Calculated properties

Formula; Symmetry; System; Method; Remark; Result; experiment
YIrAl; Imma; Zn substituting for Al, 25% Zn; DFT-PBEsol; -; "length of lattice vector a 5.264 angstrom; b-axis length 5.617 angstrom; unit-cell parameter c 7.219 angstrom; ⟨d_NN⟩ (dopant site, 6-fold coordination) 2.666 angstrom; relative change in volume per atom -0.610 %"; -
(010)-oriented ordered Mg₀.₂₅Cd₀.₂₅Zn₀.₅Te surface; Cm, #8; film thickness 11.0 Å; LAK; -; VBM depth below vacuum 5.54 eV; -
Li₃BaGaTe₄; P4̄3m, #215; neutral tellurium on the lithium site (TeLi), 36-atom supercell; PBE+D3; -; "total spin moment per cell 1 Bohr magnetons; maximum local spin moment 0.257 Bohr magnetons"; -
SiGeN2O; P21; -; LAK; doubtful: it includes the strain energy of another functional's geometry; enthalpy of mixing ΔH_mix from the Cmc21 end members Si₂N₂O and Ge₂N₂O 4.284 meV atom⁻¹; -
(001)-oriented ε-Cu₃Sn surface; Pmmn, #59; film thickness 9.6 Å; DFT-PBEsol; -; work function 4.37 eV; -
β-gallium(II) selenide; -; free-standing 2D crystal, layer count 2; DFT (LDA); -; VBM depth below vacuum 5.71 eV; GaSe (phase not stated): ionisation energy 5.4 eV
Ti5Si3; P63/mcm; Ge substituting for Si, 16.7% Ge; rSCAN; -; electronic density of states near the Fermi level (within about 0.4 eV) 0.647 states/eV per atom; -
Sn₂Ge₅Si₅; P1, #1; neutral silicon on the tin site (SiSn) (site 2 of 2), 36-atom supercell, elemental reference states; DFT-PBEsol; -; E_form -0.35 eV; -
LiSbSn₂O₆; R3, #146; neutral lithium on the tin site (LiSn) (site 1 of 2), 30-atom supercell, elemental reference states; DFT-r2SCAN; doubtful: it includes the strain energy of another functional's geometry; E_form -0.19 eV; -
(100)-oriented Te₈Se surface; C2, #5; film thickness 3.7 Å; DFT (LDA); -; theoretical energy gap 1.00 eV; -
Li4La2TlIn; R-3m; Si substituting for Tl, 1 in 4; DFT-PBEsol; -; substitution energy -0.06 eV; -
NaIO₂F₂; Cmcm, #63; cadmium substitutional on sodium (CdNa), 1 in every 4 substituted; LAK; doubtful: a missing or small moment may come from starting with too little spin, or none; "total spin moment per cell 0.002 Bohr magnetons; maximum local spin moment 0.002 Bohr magnetons"; -
3R-MoSSe; R3m; sheet, 2 layers; HSEsol; -; theoretical energy gap 1.42 eV; MoSSe (P3m1): optical gap 1.68 eV (film, 1 layer, photoluminescence)
Cd₂SbPS₆; -; free-standing 2D crystal; DFT-PBEsol; doubtful; VBM depth below vacuum 6.13 eV; -
scandium(III) chloride (ScCl₃); R3̄, #148; sulfur substitutional on chlorine (SCl), +1.5% biaxial strain in the (0001) plane, 1/24 doping; r²SCANh; -; "theoretical energy gap between occupied and unoccupied states 2.207 eV; total spin moment per cell 1 Bohr magnetons; maximum local spin moment 0.623 Bohr magnetons"; -
Al₄In₂As₅P; Cm, #8; -; DFT-PBE; -; "ρ 4.145 g/cm³; nearest-neighbor distance averaged over all atoms 2.470 angstrom; length of lattice vector a 7.152 angstrom; b-axis length 12.35 angstrom; unit-cell parameter c 7.152 angstrom; conventional unit cell angle β 109.5 °"; -
ordered Sn₁.₅Si₃.₅C; Cm, #8; -; DFT-r2SCAN; -; average volume per atom 18.3 Å³/atom; -
(111)-oriented Al₃Ag surface; Pm3̄m, #221; film thickness 18.8 Å; DFT-PBE; -; "nearest-neighbor distance averaged over all atoms 2.874 angstrom; slab thickness d between the centres of the outermost atoms 16.91 angstrom; shortest interatomic distance 2.861 angstrom"; -
Sc2GeSiO7; Cm; -; DFT-r2SCAN; -; bulk modulus B 158 GPa; -
AlB₅N₆; Cm, #8; carbon substitutional on nitrogen (CN) (site 2 of 6), 1 in every 18 substituted; rVV10; -; "length of lattice vector a 13.11 angstrom; b-axis length 2.580 angstrom; unit-cell parameter c 7.136 angstrom; mean nearest-neighbor distance d_NN of the dopant site 1.415 angstrom; relative change in volume per atom 0.916 %"; -
Li2TaNbO6; Amm2; (010) surface, 6.6 Å film; DFT-PBEsol; -; conduction band minimum below the vacuum level 3.85 eV; -
tantalum(V) oxide (Ta₂O₅); Cmmm, #65; nitrogen substitutional on oxygen (NO) (site 3 of 3), +0.8% equibiaxial strain parallel to (001), N doping level 20%; DFT-PBEsol; doubtful; "total spin moment per cell 0.143 Bohr magnetons; maximum local spin moment 0.079 Bohr magnetons"; -
HfSnPt₂S₈; C2/m, #12; -; HSE06@PBE; -; theoretical energy gap 1.22 eV; -
Sn₂TiGeSe₈; P4̄, #81; gallium substitutional on tin (GaSn), 1 in every 4 substituted; DFT-PBE; -; "length of lattice vector a 6.027 angstrom; unit-cell parameter c 10.23 angstrom; ⟨d_NN⟩ (dopant site, 4-fold coordination) 2.447 angstrom; relative change in volume per atom -3.621 %"; -